At the RPBE level, Ca2SbTaO6 (#87) (remark: doubtful: it includes the strain energy of another functional's geometry) shows an enthalpy of formation of -2.43 eV per atom. According to LDA, Be2BiI (#156) (remark: doubtful: the gap is so narrow that the bands may be inverted) has a conduction-band effective mass of 0.25 mₑ. According to rev-vdW-DF2, Ge2InSbS5 (#160) has a calculated energy band gap of 0.00 eV. As measured, V3Si (Pm-3n) has a formation enthalpy of -154.9 kJ/mol (cubic). At the PET-OMat-S (machine-learned potential) level, cubic V3Si shows an enthalpy of formation of -0.47 eV per atom. According to r2SCAN+D4, AgIn (P4/mmm) (+3.6% biaxial strain in the (001) plane) has a density of states within about 0.2 eV of the Fermi energy of 0.350 states/eV per atom and a mean in-plane stress (negative in compression) of 2.678 GPa. At the PBE level, Sr2IrNiO6 (#87) shows an enthalpy of formation of -1.62 eV per atom. At the PBE level, HfTa2Si6 (C222) (+0.8% biaxial strain in the (010) plane) shows a density of states within about 0.2 eV of the Fermi energy of 0.220 states/eV per atom, an energy relative to the unstrained structure of 2.553 meV per atom and a mean in-plane stress (negative in compression) of 3.379 GPa. At the HSE06 level, Sc3InN4 (Cmmm) (+2.4% biaxial strain in the (001) plane) shows a calculated energy band gap of 1.75 eV. According to PET-MAD-S 1.6 (machine-learned potential), Pb4C3Ge (#215) (+0.75% uniaxial strain along [110]) has an energy relative to the unstrained structure of 0.328 meV per atom and a uniaxial stress (tension positive) of 0.646 GPa. According to PBEsol, Cu2Al2Se3Te (C2) (+0.8% uniaxial strain along [100]) has a hole eff. mass (directional harmonic avg.) of 0.301 mₑ. According to HSEsol, NaLaTi2O6 (#123) has a calculated energy band gap of 3.39 eV. At the LDA level, Sc2GaBiO6 (#8) shows a calculated Eg^dir of 2.285 eV. According to PBEsol, ZrWC2 (P-6m2) (+2.4% biaxial strain in the (0001) plane, other dimensions held) has a density of states within about 0.2 eV of the Fermi energy of 0.664 states/eV per atom, an average Fermi velocity of 2.927 10⁵ m/s, an energy relative to the unstrained structure of 24.81 meV per atom and a mean in-plane stress (negative in compression) of 14.10 GPa. At the LAK level, Ba2HfNbO6 (#123) shows a density of states within about 0.2 eV of the Fermi energy of 0.238 states/eV per atom. At the PET-MAD-S 1.6 (machine-learned potential) level, Zr4GeSb7 (#6) (+1.6% biaxial strain in the (001) plane, other dimensions held) shows an energy relative to the unstrained structure of 7.289 meV per atom and a mean in-plane stress (negative in compression) of 2.986 GPa. According to PBE, HfZrTi2O8 (I-4m2) has an enthalpy of formation of -3.21 eV per atom. According to MACE-MPA-0 (machine-learned potential), NiAs-type MoN (P63/mmc) (remark: without LO-TO splitting) has a highest phonon wavenumber at q = 0 (without LO–TO splitting) of 653 cm⁻¹. When Cd0.5Zn0.5S0.5Se0.5 (wurtzite, P63mc) is measured, the band gap is 2.43 eV (film, 300 K, optical transmission). According to LDA, CdZnSSe (P3m1) has a calculated Eg^dir of 0.572 eV. At the MACE-MPA-0 (machine-learned potential) level, H-LaBO3 (P21/m) shows an enthalpy of formation of -3.27 eV per atom. At the LDA level, AlB2 (#191) shows a volume of 8.2 Å^3/atom. According to PW91, YScGaN3 (P3m1) has a conduction-band effective mass of 0.38 mₑ. According to PET-OMat-S (machine-learned potential), AuTe2I (#51) (-2.4% uniaxial strain along [010]) has an energy relative to the unstrained structure of 4.306 meV per atom and a uniaxial stress (tension positive) of -1.751 GPa. According to LDA, Y2ScAlO6 (P-6m2) has a calculated Eg^dir of 3.058 eV. At the PBEsol level, TaMoGeSi3 (#38) (+1.5% biaxial strain in the (001) plane) shows a calculated energy band gap of 0.00 eV. According to r2SCAN, YbPd2Pb2 (#139) has a density of states within about 0.2 eV of the Fermi energy of 0.419 states/eV per atom. At the PBE level, ordered Sn0.5Si0.5O2 (#187) (on the lattice of TiSiO4) (remark: doubtful) shows a hole eff. mass (directional harmonic avg.) of 5.585 mₑ. At the PBE level, InFeO3 (#155) (+1.5% uniaxial strain along [0001]) shows a max. atomic spin moment ms of 3.814 μ_B, an energy relative to the unstrained structure of 1.230 meV per atom and a uniaxial stress (tension positive) of 2.440 GPa. According to PBE, ordered BaZr0.5Ti0.5O3 (#123) (at 10 GPa) has a unit-cell parameter a of 4.074 Å, a lattice constant c of 8.081 Å, a density ρ of 6.312 g cm⁻³ and an average nearest-neighbour interatomic distance of 2.160 Å. At the PBEsol level, NaInO2 (#166) shows a volume of 15.3 Å^3/atom. At the PBE level, a 2D form of ordered MoS0.5Se1.5 (-1.5% biaxial strain in its plane) (remark: doubtful) shows an E_vac − E_CBM of 4.00 eV. In experiments on unstrained BaFe2As2 (I4/mmm), the volume is 20.43 Å³/atom (293 K, diffraction). At the MS2 level, tetragonal BaFe2As2 (I4/mmm) (+3% biaxial strain in the (001) plane) shows a volume of 19.3 Å^3/atom. According to PBE, Ba2CaTeO6 (#225) (at 12 GPa) has a calculated energy band gap of 3.89 eV.